Simulation summary

hybrid DFT (HSE06) run on CsKLi₂O₂ (space group Cm) (remark: without LO-TO splitting) finished: highest optical phonon frequency at Γ = 662 1/cm
SOGGA run on TiPt₂In (space group P4/mmm) (remark: without LO-TO splitting) finished: highest optical phonon frequency at Γ = 276 1/cm
DFT (r2SCAN) run on La₂Zr₂O₇ (space group C2/m) (remark: without LO-TO splitting) finished: highest optical phonon frequency at Γ = 780 1/cm
DFT (r2SCAN) run on Al₇P₂Bi₃Sb₂ (space group R3m) (remark: without LO-TO splitting) finished: highest optical phonon frequency at Γ = 426 1/cm
DFT (PBEsol) run on ordered PtSi₀.₂₅Ge₀.₇₅ (space group Pmm2), in the unit cell of Sn₄SiGe₃ (remark: without LO-TO splitting) finished: highest optical phonon frequency at Γ = 267 1/cm
PET-OMat-S (machine-learned potential) run on Zn4STe3 (space group C2/m) (remark: without LO-TO splitting) finished: highest optical phonon frequency at Γ = 191 1/cm
DFT (r2SCAN) run on Sr₃GeO₅ (space group P4̄3m) (remark: without LO-TO splitting) finished: highest optical phonon frequency at Γ = 767 1/cm
DFT-LDA run on CuAl₂AsS₂ (space group I4̄m2), in the unit cell of CuAl₂AsSe₂ (remark: without LO-TO splitting) finished: highest optical phonon frequency at Γ = 413 1/cm
hybrid DFT (HSE06) run on LaPd₂Au (space group P4/mmm) (remark: without LO-TO splitting) finished: highest optical phonon frequency at Γ = 146 1/cm
PET-OMAD-S (machine-learned potential) run on L12 Ag3Mg (space group Pm-3m) (remark: without LO-TO splitting) finished: highest optical phonon frequency at Γ = 229 1/cm
MACE-MPA-0 (machine-learned potential) run on Co4Al3Ge (space group P4/mmm), -3% biaxial strain in the (001) plane, other dimensions held (remark: without LO-TO splitting) finished: highest optical phonon frequency at Γ = 428 1/cm
DFT (r2SCAN) run on tetragonal perovskite PbTiO₃, (110) plane strained biaxially by +1% (remark: without LO-TO splitting) finished: highest optical phonon frequency at Γ = 750 1/cm [observed: unstrained PbTiO3 (tetragonal, P4mm): highest zone-centre phonon 794 cm⁻¹ (single crystal, A1(LO3) mode, Raman)]
DFT (PBEsol) run on CuBTe₂ (space group I4̄2d) (remark: without LO-TO splitting) finished: highest optical phonon frequency at Γ = 532 1/cm
DFT (r2SCAN) run on VB₃ (space group R3̄m) (remark: without LO-TO splitting) finished: highest optical phonon frequency at Γ = 941 1/cm
DFT (r2SCAN) run on Ti₃Cu (space group Pm3̄n), in the unit cell of Ti₃Au (remark: without LO-TO splitting) finished: highest optical phonon frequency at Γ = 289 1/cm
DFT-LDA run on SiS2 (space group P3221) (remark: without LO-TO splitting) finished: highest optical phonon frequency at Γ = 540 1/cm [observed: SiS2 (bulk chain structure of edge-sharing tetrahedra, Ibam): highest zone-centre phonon 630 cm⁻¹ (Raman)]